DFT results

- InAl5As6 (C222, #21): DD-RSH-CAM theoretical band gap 2.29 eV
- CsAgI2 (P4/nmm, #129), using the CsAgBr2 cell parameters: LDA theoretical band gap 1.13 eV
- Ba2ZnAsSb (P21/m): HSE06 lattice parameter a 7.942 Å, unit cell dimension b 4.638 Å, c lattice constant 10.05 Å, crystal density 5.025 g/cc, mean nearest-neighbour distance 2.765 Å, β angle of the conventional unit cell 106.7 degrees
- Co2TaSi2 (Fmmm, #69): PET-OMat-S (machine-learned potential) maximum zone-centre phonon frequency ω_max of the modelled cell 541.5 cm-1
- ordered Mg0.4Zn0.6Se0.8Te0.2 (Imm2, #44): PBEsol (remark: doubtful) average high-frequency dielectric constant 6.533, mean long-wavelength refractive index 2.556
- Zn2PdPt3Si4 (C2, #5): r²SCAN mean separation ⟨d⟩ between platinum and its 9 closest neighbors 2.612 Å, mean separation ⟨d⟩ between palladium and its 9 closest neighbors 2.620 Å
- ordered Cs0.5Rb0.5AlS2 (C2, #5): PBEsol isotropic aggregate VP 3.134 km s⁻¹, polycrystalline transverse sound velocity 1.719 km s⁻¹, θD from elastic constants 185.7 K
- PdPtAuCu2 (Cm, #8), pressurized to 5 GPa: PBEsol lowest zone-center optical phonon frequency (negative if imaginary) 105.9 cm-1
- inverse perovskite La3InO: MN15-L theoretical band gap 0.00 eV [lab value: band gap = 0 eV (perovskite, a metal, no gap)]
- ordered Mg0.5Zn0.5O (Pmn21, #31), ε_biax = +0.8% in the (001) plane: r²SCAN lattice parameter a 3.287 Å, unit cell dimension b 5.524 Å, c lattice constant 5.456 Å, crystal density 4.079 g/cc, mean nearest-neighbour distance 1.950 Å, smallest first-neighbour distance of magnesium 1.949 Å
- InAl2NP2 (Imm2, #44): PBEsol (remark: doubtful) hole effective mass (harmonic mean over directions) 0.514 mₑ
- cuprite Cu2O, +1.5% shear, axes [110] and [001]: rigid-ion Morse (force field) (remark: without LO-TO splitting) highest optical phonon frequency at Γ 707 cm-1 [lab value: unstrained Cu2O (Pn-3m): highest zone-centre phonon = 79 meV, or 637 cm⁻¹ (Γ4- (Γ15-) mode)]
- Zr2V2CN3 (Cmmm, #65): PBEsol bulk modulus B0 263 GPa
- Mg2PbSiAs4 (I-4): BEEF-vdW (remark: without LO-TO splitting) highest optical phonon frequency at Γ 355 cm-1
- GaBiIn2S6 (Cm, #8): HSE06+D3(BJ) ΔEf -0.67 eV/atom
- CS2 (Pa-3): r2SCAN+D3(BJ) (remark: without LO-TO splitting) highest optical phonon frequency at Γ 1563 cm-1 [lab value: CS2 (Cmce): highest zone-centre phonon = 1530 cm⁻¹ (ATR infrared)]